According to DFT-PBEsol, YAuSe2 [C2/m] has a frequency of the lowest Γ-point optical mode (negative values denote imaginary frequencies) of 50.03 cm-1, an average high-frequency dielectric constant of 7.038 and a zero-frequency electronic refractive index (directional average) of 2.653. According to HSE06+D3, AlAsSnSe [P3m1] has a frequency of the lowest Γ-point optical mode (negative values denote imaginary frequencies) of 55.13 cm-1. At the DFT-PBEsol level, ZnZrPbO5 [P-1] shows a frequency of the lowest Γ-point optical mode (negative values denote imaginary frequencies) of 59.35 cm-1. According to PET-MAD-S 1.6 (machine-learned potential), MgCd3SeTe3 [P3m1] (uniaxial strain ε = -1.5% along [11-20]) (remark: without LO-TO splitting) has a highest Γ-point phonon frequency of 272 cm-1. According to rVV10, HfSeTe [P3m1] has an average volume per atom of 28.6 Å3/atom. At the EAM (force field) level, Zr4Al [I4/m] shows a VRH shear modulus G of 21.60 GPa, a Hill Young's modulus E_H of 59.80 GPa, an elastic modulus C11 of 108.1 GPa, an elastic modulus C12 of 69.59 GPa, an elastic modulus C13 of 80.92 GPa and an elastic modulus C33 of 96.24 GPa. At the evGW0@r2SCAN level, TeSeO6 [R-3] (uniaxial strain ε = +2.4% along [0001]) shows a calculated minimum direct band gap of 2.785 eV. At the DFT-PBEsol level, VGe2 [I4/mmm] (+1.8% shear strain between [001] and [110]) shows a D(E) averaged from about 0.2 eV below to about 0.2 eV above E_F of 0.426 states/eV per atom, an average band velocity magnitude at E_F of 4.839 10⁵ m/s, an elastic strain energy of 2.251 meV per atom and a τ of 2.786 GPa. According to SevenNet-l3i5 (machine-learned potential), BaZn2MgSi2O8 [P-3] has a VRH shear modulus G of 57.68 GPa, a Hill Young's modulus E_H of 147.3 GPa, an elastic modulus C11 of 217.7 GPa, an elastic modulus C12 of 92.27 GPa, an elastic modulus C13 of 55.62 GPa and an elastic modulus C33 of 165.6 GPa. At the DFT-PBEsol level, NaTlS [P3m1] shows a zero-frequency electronic refractive index (directional average) of 2.590. At the DFT-r2SCAN level, D019 Fe3Sn [P63/mmc] shows an average volume per atom of 14.2 Å3/atom. Experimentally, it has a volume of 13.98 Å³/atom (diffraction). According to r2SCAN+rVV10, CoAsO4 [C2/m] (ε_biax = +1.2% in the (100) plane) has an average volume per atom of 10.4 Å3/atom. According to rVV10, Ge2As2Te5 [P-3m1] has a frequency of the lowest Γ-point optical mode (negative values denote imaginary frequencies) of -76.45 cm-1. At the LAK level, Au2AgZn [P4/mmm] (remark: doubtful: it includes the strain energy of another functional's geometry) shows an E_form of -0.10 eV atom⁻¹. According to PET-MAD-S 1.6 (machine-learned potential), BeCdO2 [I-42d] has an isotropic average of the lattice thermal conductivity tensor at 300 K of 8.280 W/(m·K), a κ_L (⊥ c, 300 K) of 9.065 W/(m·K), a κ_ph ∥ c at 300 K of 6.712 W/(m·K) and a mean phonon thermal conductivity κ_ph at 300 K, excluding phonon-isotope scattering of 8.454 W/(m·K). At the DFT-r2SCAN level, Ga3Al3P2Sb4 [P3m1] (uniaxial strain ε = -0.75% along [11-20]) shows an elastic strain energy of 0.326 meV per atom and a uniaxial tensile stress (negative in compression) of -0.641 GPa. According to r2SCAN+D3(BJ), BaMgBiF [P4/nmm] (ε_biax = +1% in the (001) plane) has an elastic strain energy of 1.117 meV per atom and an average in-plane stress (tensile positive) of 0.668 GPa. According to revTPSS, MnCo3Se4 [P-43m] (remark: doubtful: the run may have ended in a false, metastable or unconverged electronic or spin state) has a net spin moment of 1.17 μ_B/atom. According to HSE06+D3(BJ), YZnAsS [R-3m] has a frequency of the lowest Γ-point optical mode (negative values denote imaginary frequencies) of 63.44 cm-1. At the PET-MAD-S 1.6 (machine-learned potential) level, La2PtCuZn4 [Amm2] shows an E_form of -0.55 eV atom⁻¹. At the LAK level, ScNb2Mg [P4/mmm] shows an average band velocity magnitude at E_F of 3.037 10⁵ m/s. According to DFT-PBEsol, KRb2F3 [I4/mmm] has an electron band mass of 0.64 m0. According to HSE12s, MgSnTe2 [R-3m] (at 1 GPa) has a calculated VBM–CBM gap of 0.00 eV. According to PET-OMat-S (machine-learned potential), Cu2GeS4 [I-42m] has a frequency of the lowest Γ-point optical mode (negative values denote imaginary frequencies) of 99.05 cm-1. At the HISS level, P2OS2 [Cmc21] (in the As2OS2 lattice) shows a calculated minimum direct band gap of 1.731 eV. At the SOGGA level, AgAu2Al [P63/mmc] shows an E_form of -0.18 eV atom⁻¹. At the SCAN+rVV10 level, Na2ZnGeTe4 [I-4] shows an electron band mass of 1.10 m0. At the BEEF-vdW level, Zn2Ga2S5 [P-3m1] shows an E_form of -0.68 eV atom⁻¹. At the DFT-r2SCAN level, Zr2C [P42/mnm] shows a unit cell dimension a of 5.504 angstrom, a c of 3.406 angstrom, a density of 6.258 g/cm3 and an average nearest-neighbor distance of 2.318 angstrom. At the DFT (LDA) level, MoCo [P4/mmm] (ε_biax = +1% in the (001) plane) shows a calculated VBM–CBM gap of 0.00 eV. According to DFT-r2SCAN, chalcopyrite ZnGeP2 [I-42d] (+3.38% shear strain between [100] and [001]) has a low-frequency dielectric constant of 12.3. In experiments on unstrained ZnGeP2 (chalcopyrite, I-42d), the static permittivity is 11.48. At the evGW0@r2SCAN level, Zn2SnSiSb2P2 [P1] shows a calculated VBM–CBM gap of 1.27 eV.